Simulation summary

Compound	Space group	System	Functional	Remark	Result	experimental value
SiO2	P6422, No. 181	-0.8% biaxial strain parallel to (0001)	r2SCAN	-	electron effective mass 0.52 m_0	SiO2 (amorphous): electron mass = 0.5 m_e (film, tunnelling effective mass, thermally grown thin oxide, Fowler-Nordheim tunnelling)
ordered Ta0.25Nb0.75N	Pmm2, No. 25	-1.5% biaxial strain parallel to (001)	PBEsol	-	electronic density of states near the Fermi level (within about 0.2 eV) 0.196 states/eV per atom; strain energy E_s 10.82 meV/atom; mean biaxial stress (tension positive) -11.29 GPa	-
Ti2Pt3Se10	P-3m1, No. 164	-1.2% biaxial strain parallel to (0001)	PBE+D3(BJ)	-	V/N 20 A^3/atom	-
vacancy-ordered double perovskite K2PtBr6	Fm-3m, No. 225	lattice fixed to that of K2PtCl6	PBEsol	-	calculated E_g (direct) 0.505 eV	-
1T-SnSe2	-	-	PBE+D3	without LO-TO splitting	maximum zone-center phonon frequency (no LO-TO splitting) 238 cm^-1	-
Ta2O5	Pmm2, No. 25	+1% biaxial strain parallel to (001)	r2SCAN	-	calculated E_g (direct) 2.999 eV	unstrained Ta2O5 (Amm2): band gap = 4.0 eV (powder, diffuse reflectance)
Ba2ZrTiO6	Fm-3m	+1.6% biaxial strain in the (110) plane	SevenNet-l3i5+D3(BJ) (machine-learned potential)	-	V/N 14 A^3/atom	-
LuAgF4	R-3m, No. 166	-	SevenNet-0 (machine-learned potential)	-	incompressibility 71 GPa	-
ZrAuSiAs	P4/nmm, No. 129	-	SevenNet-l3i5 (machine-learned potential)	without LO-TO splitting	maximum zone-center phonon frequency (no LO-TO splitting) 298 cm^-1	-
Sn3PbS2Se2	-	ultrathin sheet	HSE06	doubtful	EA 2.7 eV	-
MgZnW2O8	P2	-2% biaxial strain in the (001) plane	PBE	-	maximum first-shell bond length around magnesium 2.120 Å; out-of-plane strain ε_⊥ for the (001) orientation 1.510 %	-
Pd4Ga3Si	R3, No. 146	-	PET-MAD-S 1.6 (machine-learned potential)	-	formation energy -0.6 eV atom⁻¹	-
GaBP2	R3m, No. 160	uniaxial [0001] strain of -0.5%	HSE06@PBE	-	calculated E_g (direct) 2.083 eV	-
SnGeS2	Cc	-	r²SCAN+rVV10	doubtful: it includes the strain energy of another functional's geometry	ΔE relative to the Pmn21 configuration -6.805 meV/atom	-
B2 NiMn	Pm-3m, No. 221	-	LDA	-	electronic density of states near the Fermi level (within about 0.2 eV) 1.059 states/eV per atom; average Fermi velocity 3.003 10⁵ m/s; degree of spin polarisation around E_F -28.73 %; maximum local spin moment 3.139 μB	-
WS2	P63/mmc	+3.6% biaxial strain in the (0001) plane, other dimensions held	MS2	-	calculated E_g 0.6 eV	unstrained WS2 (2H, P63/mmc): band gap = 1.35 eV (single crystal, 300 K, indirect, optical absorption)
K2AgFeF6	I4/mmm, No. 139	-	PBE+U	-	unit cell dimension a 6.169 Å; c-axis length 8.709 Å	-
SrFeOTe	Cmcm, No. 63	-	r2SCAN	-	magnetization M 1.0 Bohr magnetons per atom	-
Li3Ag3SbAs	P3m1, No. 156	-	MACE-MPA-0 (machine-learned potential)	without LO-TO splitting	maximum zone-center phonon frequency (no LO-TO splitting) 375 cm^-1	-
Pt2PdNiSi4	Pm, No. 6	-	PET-OMat-S (machine-learned potential)	-	G_Hill 59.73 GPa; VRH-averaged elastic modulus E 159.5 GPa	-
Ni2AuSn	Fm-3m, No. 225	-	PBEsol	-	formation energy -0.2 eV atom⁻¹	-
Ag2CrF6	P-3m1, No. 164	-	r2SCAN	-	maximum local spin moment 2.710 μB	-
ordered LiCl0.5Br0.5	P3m1, No. 156	-	GW (G0W0@PBEsol)	-	calculated E_g 7.7 eV	-
ordered Ru2Ge0.5Si0.5	P-6m2, No. 187	-	PBEsol	-	electronic density of states near the Fermi level (within about 0.2 eV) 1.329 states/eV per atom; degree of spin polarisation around E_F -21.83 %; maximum local spin moment 0.479 μB	-